DFT-r2SCAN run on LaCuSTe (P2_1/c, No. 14) finished: distance from lanthanum to the closest atom in its first coordination shell = 2.881 angstrom, longest La–X distance (X = first-shell neighbor) = 3.663 angstrom
PBE+U run on cobalt manganese iron oxide Co2Mn3FeO8 (R-3m, No. 166) finished: heat of formation = -1.75 eV per atom
DFT-HSE06 run on hafnium(IV) nitride (Fd-3m, No. 227) finished: calculated bandgap energy = 1.91 eV; vs experiment: Hf3N4 (cubic (c-Hf3N4), I-43d): band gap 1.8 eV
PET-MAD-S 1.6+D3(BJ) (machine-learned potential) run on ordered In0.8Al0.2As (R3m, No. 160) finished: C44 = 23.50 GPa, ν (Hill average) = 0.307, calculated Vickers hardness (empirical relation) = 4.057 GPa, longitudinal sound speed in the polycrystalline material = 4.258 km/s, polycrystalline transverse sound velocity = 2.247 km/s, Debye temperature from elastic constants = 249.7 K
MACE-MPA-0 (machine-learned potential) run on Gd2MnCoPb2 (P-4m2) finished: C44 = 9.06 GPa
SevenNet-0+D3(BJ) (machine-learned potential) run on 24R-silicon carbide finished: average volume per atom = 10.3 Å^3/atom; vs experiment: volume 10.37 Å³/atom (24-layer polytype, diffraction)
DFT-PBEsol run on magnesium mercury zinc oxide Mg2HgZn2O5 (R3m, No. 160) (remark: doubtful: the gap is so narrow that the bands may be crossed or inverted) finished: calculated minimum vertical band gap = 0.064 eV
DFT-r2SCAN run on Cd5ZnS3Se3 (P3m1, No. 156), biaxial ε_∥ = -1%, (0001) plane finished: cell length a = 4.142 angstrom, c-axis length = 20.86 angstrom, mass per unit volume = 5.145 g cm⁻³, ⟨d_NN⟩ = 2.523 angstrom, distance from cadmium to the closest atom in its first coordination shell = 2.533 angstrom, longest Cd–X distance (X = first-shell neighbor) = 2.646 angstrom
DFT-r2SCAN run on Al2NP (R3m, No. 160), under uniaxial strain of +0.8% in the [1-100] direction finished: lowest ω_opt(Γ) (< 0 if imaginary) = 162.6 cm^-1
MEAM (force field) run on Fe7CoNi6 (P4/mmm), -2.4% uniaxial strain along [001] finished: average volume per atom = 11.4 Å^3/atom
PET-OMat-S+D3(BJ) (machine-learned potential) run on CsLiCoF4 (P4/mmm) finished: average volume per atom = 16.5 Å^3/atom
DFT (LDA) run on MnNiGa2 intermetallic (Fm-3m, No. 225) finished: ⟨v_F⟩ = 3.565 10⁵ m/s